Simulation summary

| Formula | Symmetry | Case | Method | Remark | Result | lab value |
|---|---|---|---|---|---|---|
| tetragonal NbRu5Al4 | P4/mmm | - | PET-MAD-S 1.6 (machine-learned potential) | - | bulk elastic modulus 203 GPa | - |
| D022 NbAl3 | I4/mmm | -0.5% uniaxial strain along [100] | HSE06 | without LO-TO splitting | highest-frequency Γ mode without LO–TO splitting 367 cm⁻¹ | - |
| cubic CeAu2Mg | Fm-3m | - | TASK | - | DOS within ~0.2 eV of EF 1.110 states/eV per atom; near-EF spin polarization 45.56 %; highest spin moment of any atom 0.866 Bohr magnetons | - |
| rhombohedral Al5P4Sb | R3m | - | PET-OMAD-S (machine-learned potential) | - | C44 33.15 GPa; Poisson's ratio from the Hill-averaged bulk and shear moduli 0.292; theoretical Vickers hardness (Hv, empirical model) 5.418 GPa; isotropic aggregate VP 6.515 km/s; transverse acoustic velocity vT in polycrystalline form 3.529 km/s; Debye characteristic temperature from elastic data 418.8 K | - |
| LuTaO4 | P2/c | +0.8% uniaxial strain along [010] | PET-MAD-S 1.6 (machine-learned potential) | - | strain energy 0.298 meV/atom; uniaxial stress σ (positive in tension) 0.976 GPa | - |
| cubic SnGe5N8 | F-43m | ε_biax = +0.8% in the (001) plane | LDA | - | strain energy 1.425 meV/atom; avg. in-plane stress (+ = tension) 2.796 GPa | - |
| A15 Mo3Al | Pm-3n | - | r²SCAN | - | DOS within ~0.2 eV of EF 0.443 states/eV per atom | - |
| Pt5InGe | P4/mmm | - | PBEsol | - | DOS within ~0.2 eV of EF 0.464 states/eV per atom; shear modulus (VRH average) 73.37 GPa; VRH-averaged elastic modulus E 197.9 GPa; C11 292.8 GPa; C12 197.4 GPa; C13 173.3 GPa | - |
| YCo4Ga | F-43m | -3% uniaxial strain along [001], other dimensions held | rMS-RPBEl | - | DOS within ~0.2 eV of EF 1.028 states/eV per atom; near-EF spin polarization -44.79 %; highest spin moment of any atom 1.183 Bohr magnetons; strain energy 5.421 meV/atom; uniaxial stress σ (positive in tension) -5.091 GPa | unstrained YCo4Ga (alloy, P6/mmm): ordered moment 0.7 μB (for Co, 2 K, powder neutron diffraction) |
| B2 ZrZn | - | - | RPA@r²SCAN | - | E_f -0.31 eV per atom | - |
| rhombohedral Sc2ZnO4 | R3m | - | LDA | doubtful: it includes the strain energy of another functional's geometry | E_f -3.26 eV per atom | - |
| monoclinic Ge7Sn | Cm | - | GFN1-xTB (tight binding) | - | volume per atom 25.2 Å3/atom | - |
| AsOF | Pna21 | - | revPBE0 | - | computed minimum direct band gap 6.469 eV | - |
| full-Heusler LuPd2Sn | - | - | HSE06 | - | lowest q = 0 optical phonon frequency ν_opt (minus sign if imaginary) 67.97 cm⁻¹ | - |
| triclinic RbK3I4Br2Cl2 | P1 | - | r²SCAN | - | low-frequency dielectric constant 8.0 | - |
| Mg2SiTe2Se2 | Fmm2 | - | AM05 | - | CBM effective mass 0.70 m_e | - |
| monoclinic K2CuGaF6 | C2/m | - | PBEsol | - | CBM effective mass 0.78 m_e | - |
| triclinic Ca2Sn3Al | P1 | - | HSE06 | - | volume per atom 27.0 Å3/atom | - |
| Cs3TlF4 | R3m | -2% biaxial strain in the (0001) plane | HSE06 | - | lowest q = 0 optical phonon frequency ν_opt (minus sign if imaginary) 36.92 cm⁻¹ | - |
| trigonal CaInCrF6 | P312 | - | BLYP | - | net magnetization 0.33 μB per atom | - |
| tetragonal ZnAl4Si | I41/amd | - | mBEEF | doubtful: it includes the strain energy of another functional's geometry | E_f 0.14 eV per atom | - |
| monoclinic CuNiGe3O8 | Cm | - | r²SCAN+rVV10 | - | highest spin moment of any atom 1.674 Bohr magnetons | - |
| trigonal BaSi2 | - | - | PBEsol | - | unit-cell parameter a 4.036 Å; unit-cell parameter c 5.197 Å; density 4.383 g/cm^3; nearest-neighbor distance averaged over all atoms 2.696 Å; min. NN distance for Ba 3.269 Å | a = 4.065, c = 5.347 Å (polycrystal, powder XRD), density 4.26 g/cm³ (high-pressure form, EuGe2 type) |
| trigonal GaBP2 | P3m1 | - | MN15-L | - | CBM effective mass 0.38 m_e | - |